According to DFT-PBEsol, PtCuAl2 (space group P21) (+1.2% shear strain between [100] and [010]) has a density of electronic states g(E) within roughly 0.2 eV on either side of the Fermi level of 0.256 states/eV per atom, an E_strain of 0.170 meV atom⁻¹ and a shear stress of 0.355 GPa.

Measurements on NaBr (Fm-3m) find a band gap of 7.5 eV (NaCl structure, approximate value). According to GW (G0W0@PBE), rock-salt NaBr (space group Fm-3m) has a computed minimum vertical band gap of 6.784 eV.

According to DFT-PBE, CdSnO3 (space group C2/m) (remark: doubtful) has a harmonic average of the effective mass of holes over crystal directions of 2.048 m_0.

According to MACE-MPA-0+D3(BJ) (machine-learned potential), monoclinic Ga2O3 (+1.5% biaxial strain in the (001) plane) has an E_strain of 4.807 meV atom⁻¹ and a mean in-plane stress (negative in compression) of 4.704 GPa.

According to MACE-MPA-0+D3(BJ) (machine-learned potential), CdIn2SnO6 (space group P-3m1) has a lowest zone-center optical phonon frequency (negative if imaginary) of 44.94 cm-1.

At the rVV10 level, TaZrTe4 (space group P2/m) shows a formation energy of -0.53 eV/atom.

At the PET-OMat-S (machine-learned potential) level, FeCu (space group P4/mmm) shows a lowest zone-center optical phonon frequency (negative if imaginary) of 68.70 cm-1.

According to DFT (r2SCAN), PbIn2O4 (space group Ama2) (+0.75% shear strain between [001] and [010]) has an average distance from each atom to its closest neighbor of 2.080 Å, a minimum first-shell distance around In of 2.042 Å and a distance from In to its farthest first-shell neighbor of 2.090 Å.

At the MACE-MPA-0 (machine-learned potential) level, Zn2Cd2SeTe3 (space group R3m) (-3.6% biaxial strain in the (0001) plane) shows a volume of 30.0 A^3/atom.

Experiment gives Co (Fm-3m) a volume of 11.13 Å³/atom (291 K, diffraction). According to EAM (force field), Co (space group Fd-3m) has a volume of 11.8 A^3/atom.

According to PET-MAD-S 1.6 (machine-learned potential), Ta8CN7 (space group Pm) has a Hill shear modulus of 69.05 GPa, a VRH Young's modulus of 188.2 GPa, a Poisson's ratio (Voigt–Reuss–Hill average) of 0.363, an isotropic aggregate VP of 5.104 km s⁻¹, a polycrystalline transverse sound velocity of 2.366 km s⁻¹ and a Debye temperature from elastic constants of 336.5 K.

According to vdW-DF-cx, ZrTiV4Si12 (space group P2) (+0.75% shear strain between [100] and [010]) has a density of electronic states g(E) within roughly 0.4 eV on either side of the Fermi level of 0.369 states/eV per atom, an E_strain of 0.274 meV atom⁻¹ and a shear stress of 0.868 GPa.

At the PET-OMat-S (machine-learned potential) level, TiSiO4 (space group Cmmm) (-0.8% biaxial strain in the (010) plane) shows a volume of 9.2 A^3/atom.

In the lab, unstrained SrRu2As2 (I4/mmm) shows a band gap of 0 eV (a metal, no gap). At the WC level, SrRu2As2 (space group I4/mmm) (-3% uniaxial strain along [100]) shows a computed bandgap energy of 0.00 eV.

According to GFN1-xTB (tight binding), Ga3AlN4 (space group Pm) has a Debye temperature from elastic constants of 468.1 K.

At the RPBE level, ZrHfGeN (space group R3m) (remark: doubtful: it includes the strain energy of another functional's geometry) shows a formation energy of -1.02 eV/atom.

At the DFT-PBEsol level, Mg3Zn5Te8 (space group Pm) shows a formation energy of -0.54 eV/atom.

According to revPBE, LiCaHSnO4 (space group P21) (remark: doubtful: it includes the strain energy of another functional's geometry) has a formation energy of -1.79 eV/atom.

According to PBE+D3(BJ), Janus PtSSe (space group P3m1) has a compression modulus of 68 GPa.

At the GFN1-xTB (tight binding) level, In2PAs (space group Cm) shows a volume of 27.3 A^3/atom.

At the DFT-PBE level, Co3Ni2Si10 (space group C2/m) shows a lattice constant a of 12.62 Å, a cell parameter along the b axis of 3.799 Å, a length of lattice vector c of 9.304 Å, a crystal density of 4.919 g/cm3, an average distance from each atom to its closest neighbor of 2.312 Å and an angle between the a and c axes of the conventional cell of 119.5 °.

At the PET-OMat-S (machine-learned potential) level, CuNi3Zn4 (space group I4/mmm) (+0.8% biaxial strain in the (001) plane) shows an E_strain of 0.488 meV atom⁻¹ and a mean in-plane stress (negative in compression) of 0.827 GPa.

At the DFT (r2SCAN) level, HfZrTi2Mo2N6 (space group Pm) shows a minimum first-shell distance around Zr of 2.177 Å and a distance from Zr to its farthest first-shell neighbor of 2.256 Å.

According to DFT (r2SCAN), CrO (space group P42/mmc) (+1.6% biaxial strain in the (001) plane) has a largest local spin magnetic moment μ_spin of 3.414 Bohr magnetons, an E_strain of 3.012 meV atom⁻¹ and a mean in-plane stress (negative in compression) of 2.835 GPa.